Formation energy, by material and method

GdF3 (Pnma). Calculations give -4.095 eV/atom with DFT (PBEsol), -4.12 eV/atom with SevenNet-l3i5 (machine-learned potential) and -4.412 eV/atom with r2SCAN meta-GGA. Experiment gives -1699 kJ/mol, or -4.403 eV/atom (formation enthalpy, 298.15 K, fluorine bomb calorimetry), -1699 kJ/mol, or -4.402 eV/atom (formation enthalpy, 298.15 K, calorimetry), -1691 kJ/mol, or -4.381 eV/atom (formation enthalpy, 298 K) and -404 kcal/mol, or -4.38 eV/atom (formation enthalpy, 298 K).

IrGe (Pnma). Calculations give -0.343 eV/atom with LAK, -0.485 eV/atom with HSE06+D3, -0.331 eV/atom with DFT (PBEsol), -0.449 eV/atom with HSE06 hybrid DFT, -0.315 eV/atom with RPA@r²SCAN, -0.464 eV/atom with HSEsol, -0.469 eV/atom with PBE0 and -0.335 eV/atom with r2SCAN meta-GGA. Measurements give -66.21 kJ/mol, or -0.3431 eV/atom (formation enthalpy, direct synthesis calorimetry) and -66.2 kJ/mol, or -0.343 eV per atom (formation enthalpy, by direct synthesis calorimetry).

tetragonal InTe (I4/mcm). Calculations give -0.254 eV/atom with DFT (PBEsol), -0.318 eV/atom with MACE-MPA-0 (machine-learned potential), -0.387 eV/atom with r2SCAN meta-GGA, -0.23 eV/atom with N12, -0.289 eV/atom with DFT (PBE), -0.376 eV/atom with HSE06 hybrid DFT, -0.285 eV/atom with WC and -0.27 eV/atom with DFT-LDA. Experiment gives -17.2 kcal/mol, or -0.373 eV/atom (formation enthalpy, 298 K) and -71.2 kJ/mol, or -0.369 eV/atom (formation enthalpy, 298.15 K, direct synthesis in a calorimetric bomb).

ferroelectric LiTaO3 (R3c). Calculations give -2.946 eV/atom with r2SCAN meta-GGA, -2.802 eV/atom with HSE06 hybrid DFT, -2.778 eV/atom with DFT (PBEsol), -2.943 eV/atom with r²SCAN, corrected for spin-orbit coupling, -2.906 eV/atom with rVV10, -2.821 eV/atom with PBE0, -3.151 eV/atom with DFT-LDA and -2.99 eV/atom with r²SCAN+D4. Experiment gives -1419.2 kJ/mol, or -2.9418 eV/atom (formation enthalpy, hexagonal, 298 K).

γ-InSe (R3m). Calculations give -0.479 eV/atom with PBE+D3(BJ), -0.518 eV/atom with PBEsol+D3, -0.428 eV/atom with PET-OMAD-S+D3(BJ) (machine-learned potential), -0.483 eV/atom with DFT (PBEsol), -0.764 eV/atom with r²SCAN0, -0.647 eV/atom with HSE06 hybrid DFT, -0.659 eV/atom with PBE0 and -0.484 eV/atom with DFT-LDA. In the lab it is -118 kJ/mol, or -0.611 eV per atom (formation enthalpy, at 298 K), -118 kJ/mol, or -0.6115 eV/atom (formation enthalpy, rhombohedral, 298 K) and -118 kJ/mol, or -0.6114 eV/atom (formation enthalpy, powder, 298 K, standard enthalpy from Barin's thermochemical tables).

hexagonal P4O10 (R3c). Calculations give -2.03 eV/atom with HSE06 hybrid DFT, -1.895 eV/atom with BEEF-vdW, with its ensemble's spread, -2.075 eV/atom with r2SCAN meta-GGA, -1.975 eV/atom with rev-vdW-DF2, -2.012 eV/atom with DFT (PBEsol), -2.032 eV/atom with PBE0, -1.926 eV/atom with DFT (PBE) and -2.232 eV/atom with DFT-LDA. Experiment gives -2984 kJ/mol, or -2.2091 eV/atom (formation enthalpy, hexagonal, 298 K).

MgSiO3 (Pbcn). Calculations give -2.971 eV/atom with MACE-MPA-0 (machine-learned potential), -3.124 eV/atom with r²SCAN0, -3.063 eV/atom with r2SCAN meta-GGA, -2.843 eV/atom with SevenNet-0 (machine-learned potential), -2.926 eV/atom with HSE06 hybrid DFT, -3.096 eV/atom with SCAN, -2.826 eV/atom with DFT (PBE) and -3.203 eV/atom with DFT-LDA. Experiment gives -1544 kJ/mol, or -3.2011 eV/atom (formation enthalpy, Pbcn, 298 K).

β-GeS2. Calculations give -0.423 eV/atom with MS2, -0.334 eV/atom with DFT (PBEsol), -0.316 eV/atom with DFT-LDA, -0.399 eV/atom with r2SCAN meta-GGA, -0.331 eV/atom with rev-vdW-DF2, -0.397 eV/atom with HSE06 hybrid DFT, -0.438 eV/atom with r²SCAN0 and -0.333 eV/atom with PBE+D3. Measurements give -125 kJ/mol, or -0.431 eV per atom (formation enthalpy, at 298 K, by fluorine bomb calorimetry).

cubic NaClO3. Calculations give -0.68 eV/atom with RPA, on the r²SCAN structure, -0.781 eV/atom with r²SCAN+D3(BJ), -0.66 eV/atom with DFT (PBE), -0.636 eV/atom with HSE06 hybrid DFT, -0.735 eV/atom with r2SCAN meta-GGA, -0.861 eV/atom with MACE-MPA-0 (machine-learned potential), -0.798 eV/atom with optB88-vdW and -0.995 eV/atom with DFT-LDA. In the lab it is -365.8 kJ/mol, or -0.7583 eV/atom (formation enthalpy, 298 K), -358.6 kJ/mol, or -0.7433 eV/atom (formation enthalpy, 298 K), -359 kJ/mol, or -0.744 eV/atom (formation enthalpy, 298 K) and -365.8 kJ/mol, or -0.7582 eV/atom (formation enthalpy, 298.15 K, National Bureau of Standards evaluation of thermochemical measurements).

NdGa2 (P6/mmm). Calculations give -0.815 eV/atom with r2SCAN meta-GGA. Measurements give -216.3 kJ/mol, or -0.7473 eV/atom (formation enthalpy, high-temperature direct synthesis calorimetry).

Au2O3 (Fdd2). Calculations give -0.33 eV/atom with DFT-LDA, -0.02 eV/atom with the RPA on formation and cohesion (on r²SCAN's orbitals), -0.178 eV/atom with MACE-MPA-0 (machine-learned potential), 0.074 eV/atom with HSE06 hybrid DFT, -0.071 eV/atom with DFT (PBE), -0.144 eV/atom with r2SCAN meta-GGA, -0.094 eV/atom with WC and -0.115 eV/atom with DFT (PBEsol). In the lab it is -13 kJ/mol, or -0.027 eV per atom (formation enthalpy, by differential scanning calorimetry).

NaAlH4 (I41/a). Calculations give -0.136 eV/atom with DFT (PBE), -0.145 eV/atom with DFT (PBEsol), -0.208 eV/atom with r2SCAN meta-GGA, -0.175 eV/atom with HSE06 hybrid DFT, -0.199 eV/atom with optB86b-vdW, -0.139 eV/atom with PET-OMAD-S (machine-learned potential), -0.191 eV/atom with rev-vdW-DF2 and -0.218 eV/atom with r²SCAN+D3(BJ)-ATM. Experiment gives -27 kcal/mol, or -0.195 eV/atom (formation enthalpy, 298 K), -115.5 kJ/mol, or -0.1995 eV/atom (formation enthalpy, 298 K), -113 kJ/mol, or -0.1952 eV/atom (formation enthalpy) and -114 kJ/mol, or -0.197 eV/atom (formation enthalpy, 298.15 K).

monoclinic Mo4O11. Calculations give -2.113 eV/atom with r2SCAN meta-GGA. In the lab it is -2834 kJ/mol, or -1.9579 eV/atom (formation enthalpy, mP60, single crystal, 298.15 K, derived from peritectic phase equilibrium).

Co2FeGe (Fm-3m). Calculations give -0.128 eV/atom with DFT-LDA. Measurements give -46 kJ/mol, or -0.12 eV per atom (formation enthalpy, give or take 0.022, at 298 K, by direct synthesis calorimetry).

NaSCN (Pnma). Calculations give -0.5 eV/atom with PET-MAD-S 1.6 (machine-learned potential), -0.383 eV/atom with HSE06 hybrid DFT, -0.354 eV/atom with HSEsol, -0.34 eV/atom with DFT (PBEsol), -0.45 eV/atom with the RPA on formation and cohesion (on r²SCAN's orbitals), -0.355 eV/atom with DFT (PBE), -0.514 eV/atom with r²SCAN+D3(BJ) and -0.447 eV/atom with r2SCAN meta-GGA. Measurements give -41.73 kcal/mol, or -0.4524 eV/atom (formation enthalpy, thiocyanate, 298 K), -170.5 kJ/mol, or -0.44178 eV/atom (formation enthalpy, 298 K) and -39.94 kcal/mol, or -0.433 eV/atom (formation enthalpy, 298 K).

PrNi (Cmcm). Calculations give -0.328 eV/atom with BEEF-vdW, -0.32 eV/atom with the RPA on formation and cohesion (on r²SCAN's orbitals), -0.313 eV/atom with optB86b-vdW, -0.287 eV/atom with PET-OMat (a learned potential that was trained on PBE), at its own relaxed structure and not DFT's, -0.268 eV/atom with HSE06 hybrid DFT, -0.297 eV/atom with DFT (PBE), -0.327 eV/atom with rev-vdW-DF2 and -0.267 eV/atom with DFT (PBEsol). Measurements give -56.19 kJ/mol, or -0.2912 eV/atom (formation enthalpy, powder, high-temperature direct synthesis calorimetry).